DFT results

We ran r²SCAN+rVV10 on WSSe (space group P-3m1) and found that its E_form is -0.78 eV/atom.
When cubic Cu1 Ir2 (space group No. 225) is calculated with SevenNet-0 (machine-learned potential), the E_form is 0.77 eV/atom.
We ran DFT (r2SCAN) on orthorhombic C1 N1 Nb2 (space group No. 74) and found that its E_form is -0.97 eV/atom.
We ran rev-vdW-DF2 on trigonal B1 N2 Sc1 (space group No. 164) (remark: doubtful) and found that its E_form is -0.25 eV/atom.
When LiIn2Ge2 (space group I41/amd) is calculated with rSCAN (remark: doubtful: it includes the strain energy of another functional's geometry), the E_form is 0.08 eV/atom.
When tetragonal Cl1 F1 Li2 (space group No. 123) is calculated with DFT (r2SCAN), the E_form is -2.43 eV/atom.
When trigonal ordered Mg₀.₂₅Zn₀.₇₅O (space group No. 156) is calculated with SevenNet-l3i5 (machine-learned potential), the E_form is -1.74 eV/atom.
We ran PBE+U on rhombohedral Li8 Mn1 O6 (space group No. 148) and found that its E_form is -2.11 eV/atom.
We ran PBE+U on orthorhombic Al8 Eu1 Li3 (space group No. 65) and found that its E_form is -0.10 eV/atom.
When Sc2InAlN4 (space group C2/m) is calculated with PET-OMat-S (machine-learned potential), the E_form is -1.13 eV/atom.
When vulcanite CuTe is calculated with MACE-MPA-0 (machine-learned potential) (remark: doubtful: it includes the strain energy of another functional's geometry), the E_form is -0.08 eV/atom. In experiments on it, the formation enthalpy is -23.19 kJ/mol (powder, 298 K, high-speed emf).
We ran DFT (PBE) on tetragonal Ca1 Co1 Fe1 P2 (space group No. 119) and found that its E_form is -0.86 eV/atom.